First-principles data

1. VTaSe4 (Cmmm), -1.5% uniaxial strain along [001]: PBE lattice parameter a 8.710 Å, length of lattice vector b 8.887 Å, cell length c 3.518 Å, crystallographic density D_x 6.680 g/cm³, mean distance to the closest neighbouring atom 2.510 Å, minimum first-shell coordination distance d_min of V 2.473 Å
2. Al1 C4 Cr1 Ti6 (P-6m2, No. 187): PBE lattice parameter a 3.059 Å, cell length c 18.52 Å, crystallographic density D_x 4.583 g/cm³, mean distance to the closest neighbouring atom 2.227 Å, minimum first-shell coordination distance d_min of Cr 2.801 Å, first-shell Cr bond distance (max.) 3.059 Å
3. Cd1 Hg1 S1 Te1 (P3m1, No. 156), (0001) in-plane biaxial strain of -0.5%: PBEsol lattice parameter a 4.352 Å, cell length c 7.200 Å, crystallographic density D_x 6.647 g/cm³, mean distance to the closest neighbouring atom 2.601 Å, minimum first-shell coordination distance d_min of S 2.514 Å, first-shell S bond distance (max.) 2.620 Å
4. Co1 Mg1 O2 (Cm, No. 8): PBE lattice parameter a 5.655 Å, length of lattice vector b 3.274 Å, cell length c 5.155 Å, crystallographic density D_x 4.009 g/cm³, mean distance to the closest neighbouring atom 1.957 Å, angle β between the conventional lattice vectors a and c 90.13 degrees
5. InGa2Al2As5 (Cm), -2% uniaxial strain along [010]: PBE lattice parameter a 13.69 Å, length of lattice vector b 4.041 Å, cell length c 10.14 Å, crystallographic density D_x 4.623 g/cm³, mean distance to the closest neighbouring atom 2.494 Å, minimum first-shell coordination distance d_min of As 2.469 Å
6. C1 Mo1 S1 Zr1 (P-6m2, No. 187), (0001) in-plane biaxial strain of +0.5%: PBEsol lattice parameter a 3.365 Å, cell length c 22.81 Å, crystallographic density D_x 6.869 g/cm³, mean distance to the closest neighbouring atom 2.324 Å, minimum first-shell coordination distance d_min of C 2.146 Å, first-shell C bond distance (max.) 2.307 Å
7. Ge1 Pb1 Si1 Sn1 (Pmm2, No. 25): PBEsol lattice parameter a 4.343 Å, length of lattice vector b 4.349 Å, cell length c 18.48 Å, crystallographic density D_x 6.088 g/cm³, mean distance to the closest neighbouring atom 2.650 Å, minimum first-shell coordination distance d_min of Pb 2.670 Å
8. Br1 Cu1 Hg1 S1 (Pmma, No. 51), (100) in-plane biaxial strain of +1%: PBE lattice parameter a 9.996 Å, length of lattice vector b 4.175 Å, cell length c 9.731 Å, crystallographic density D_x 6.152 g/cm³, mean distance to the closest neighbouring atom 2.417 Å, minimum first-shell coordination distance d_min of Cu 2.289 Å [observed: Br1 Cu1 Hg1 S1 (Pmma): a = 10.009, b = 4.138, c = 9.184 Å (diffraction, on the paper's own axes); unstrained Br1 Cu1 Hg1 S1 (orthorhombic): density = 6.58 g/cm³ (295 K, calculated from X-ray cell)]
9. Y2Ni2BiSb (R3m), -1.5% biaxial strain in the (0001) plane: PBEsol lattice parameter a 4.408 Å, cell length c 22.20 Å, crystallographic density D_x 8.346 g/cm³, mean distance to the closest neighbouring atom 2.703 Å, minimum first-shell coordination distance d_min of Y 2.687 Å, first-shell Y bond distance (max.) 3.155 Å
10. Al1 Co1 Ni1 (P3m1, No. 156): PBEsol lattice parameter a 2.600 Å, cell length c 5.845 Å, crystallographic density D_x 7.019 g/cm³, mean distance to the closest neighbouring atom 2.459 Å, minimum first-shell coordination distance d_min of Co 2.460 Å, first-shell Co bond distance (max.) 2.600 Å
11. BAs (P63/mmc), +0.5% biaxial strain in the (0001) plane: r2SCAN+rVV10 lattice parameter a 3.385 Å, cell length c 7.515 Å, crystallographic density D_x 3.819 g/cm³, mean distance to the closest neighbouring atom 1.954 Å, minimum first-shell coordination distance d_min of B 1.954 Å, first-shell B bond distance (max.) 1.954 Å [observed: unstrained BAs (zincblende, F-43m): density = 5.22 g/cm³ (300 K)]
12. Ge1 Mn1 O3 (R3c, No. 161), at p = 10 GPa: r²SCAN (remark: not the ground state) lattice parameter a 5.084 Å, cell length c 12.70 Å, crystallographic density D_x 6.156 g/cm³, mean distance to the closest neighbouring atom 1.896 Å, minimum first-shell coordination distance d_min of Ge 1.858 Å, first-shell Ge bond distance (max.) 1.912 Å [observed: Ge1 Mn1 O3 (orthopyroxene, Pbca) at ambient pressure: density = 4.777 g/cm³ (calculated from lattice constants, X-ray diffraction)]